Computed values

With r2SCAN, at 300 K with vibrations, we obtain for rhombohedral Gd2Ni7 (R-3m) a volume at 300 K with vibrations by r2SCAN of 14.11 Å³ per atom. As measured, it has a volume of 14.26 Å³/atom (diffraction).
Calculations on orthorhombic TaW3(1 1 2) (Immm) with r2SCAN+rVV10 yield a work function of 4.87 eV.
Calculations on tetragonal NiTeO4 (I4_1md) with r2SCAN+U yield a formation energy of -1.19 eV per atom.
Calculations on tetragonal BeGeP2 (I-42d) with HSE yield a calculated least direct gap of 1.90 eV.
Calculations on rhombohedral Ti3Ni4Zn (R-3m) with r²SCAN (remark: the magnetic order is undecided) yield a largest atomic moment of 0.14 μB, a magnetisation of 0.00 T, a size of the spin polarisation at Fermi level of 0.00 % and a lead of parallel spins over the best other order of 0.0 meV per magnetic atom.
Calculations on 8H-SiC with Boltzmann equation in the hybrid HSE06 yield a ratio of the best direction's lattice thermal conductivity to the worst's at 300 K by the Boltzmann equation in HSE06 of 1.51, a lattice thermal conductivity in its worst direction at 300 K by the Boltzmann equation in HSE06 of 286.96 W/(m K), a mean width of the phonons, as a share of their frequency, in HSE06 at 300 K of 0.1 % and a mean lattice thermal conductivity at 300 K by the Boltzmann equation in HSE06 of 384.31 W/(m K). As measured, SiC (6H, P63mc) has a thermal conductivity of 4.9 W/(cm K) (293 K, doping 1e17 cm-3).
With r²SCAN, we obtain for alpha-CdP2(1 0 0) an ionization potential of 4.81 eV.
Calculations on hexagonal Ba3Sr3As2N2 (P6_3/mmc) with r2SCAN+rVV10 yield a shear modulus of 33 GPa and a Young's modulus of 79 GPa.
Calculations on orthorhombic CaSn2O3 (Pnma) with HSE06+D3 yield a calculated least direct gap of 2.07 eV, a calculated band gap with spin-orbit coupling of 1.97 eV, a density of 5.25 g/cm³ and an energy above competing phases of 140 meV/atom.
With r²SCAN, we obtain for tetragonal Cu3SiSe4 (I-42m) a volume of 20.5 Å³ per atom.
Calculations on alpha-Zn3(PO4)2 (compare: elements) with LDA yield a calculated band gap in LDA of 3.70 eV.
Calculations on YAG (Y3Al5O12) with r²SCAN yield a lattice thermal conductivity along a at 300 K by the Boltzmann equation in r2SCAN of 9.61 W/(m K), a lattice thermal conductivity along b at 300 K by the Boltzmann equation in r2SCAN of 9.61 W/(m K), a lattice thermal conductivity along c at 300 K by the Boltzmann equation in r2SCAN of 9.61 W/(m K), a free path beyond which half of the heat is carried at 300 K by the Boltzmann equation in r2SCAN of 176.4 nm, a mean lattice thermal conductivity with one isotope of each element at 300 K by the Boltzmann equation in r2SCAN of 9.67 W/(m K) and a share of the heat-carrying phonons' scattering that is by four-phonon collisions at 300 K by the Boltzmann equation in r2SCAN of 2.1 %. Experimentally, it has a thermal conductivity of 0.13 W/(cm K) (garnet, single crystal) and a thermal conductivity of 10.1 W/(m K) (garnet, undoped).